Q: What does r2SCAN meta-GGA give for ThCu2H2 in P6/mmm?
A: The lattice constant a is 4.238 angstrom, the cell length c is 3.945 angstrom, the crystal density is 9.773 g/cm³ and the mean nearest-neighbour (NN) spacing is 2.067 angstrom.

Q: What does r²SCAN+rVV10 give for GaB3N3P in Pmm2?
A: The theoretical Eg (direct) is 1.760 eV.

Task: estimate the MACE-MPA-0 (machine-learned potential) result for Ge2STe in R3m ((10-10) in-plane biaxial strain of +0.5%).
Answer: cell volume per atom 25 Å3/atom

Q: What does DFT (PBEsol) give for K4SnO4 (potassium orthostannate) in P-43m?
A: The cell volume per atom is 19 Å3/atom.
As measured, K4SnO4 (P-1) has a volume of 19.83 Å³/atom (diffraction).

Q: What does DFT (PBEsol) give for Ta3VO10 in Amm2 (strained +3% in shear between [001] and [100]) (remark: without LO-TO splitting)?
A: The maximum zone-center phonon frequency (no LO-TO splitting) is 1015 cm-1.

Task: estimate the mBJ result for Ga2Al4As3Sb3 in Cm ((100) in-plane biaxial strain of +1.5%).
Answer: orientationally averaged effective hole mass (harmonic average) 0.232 m_e

Task: estimate the DFT-LDA result for SrPbHf2O6 in P42/mcm (remark: doubtful: it includes the strain energy of another functional's geometry).
Answer: energy difference ΔE with respect to the I-42m ordered configuration 1.157 meV atom⁻¹

Task: estimate the DFT (PBE) result for NaAgBr2 in P3m1.
Answer: electron effective mass m* 0.29 m_e

Q: What does MACE-MPA-0 (machine-learned potential) give for SnWO5 in I4mm (remark: without LO-TO splitting)?
A: The maximum zone-center phonon frequency (no LO-TO splitting) is 929 cm-1.

Q: What does r2SCAN meta-GGA give for BaCaTi2O6 in P4/mmm ((110) in-plane biaxial strain of +4.5%)?
A: The cell volume per atom is 13 Å3/atom.

Q: What does rev-vdW-DF2 give for HfCrCN in R3m (lattice parameters set to HfWCN values)?
A: The magnetization M is 0.6 Bohr magnetons per atom.

Q: What does DFT-LDA give for InVSe4 in P21/c (spins ferromagnetic)?
A: The magnetization M is 0.2 Bohr magnetons per atom.

Q: What does DFT (PBE) give for HgPbSe2 in P3m1?
A: The electron effective mass m* is 0.13 m_e.

Q: What does revTPSS give for Pt8Ge3Si5 in Pm?
A: The theoretical band-gap energy is 0.0 eV.

Task: estimate the SevenNet-0 (machine-learned potential) result for anti-CdI2-type tantalum hemicarbide ((0001) in-plane biaxial strain of -2%) (remark: without LO-TO splitting).
Answer: maximum zone-center phonon frequency (no LO-TO splitting) 561 cm-1

Task: estimate the r2SCAN meta-GGA result for Mg2ZnO3 in P-3m1 (-1.6% strain applied along the [0001] axis) (remark: without LO-TO splitting).
Answer: maximum zone-center phonon frequency (no LO-TO splitting) 640 cm-1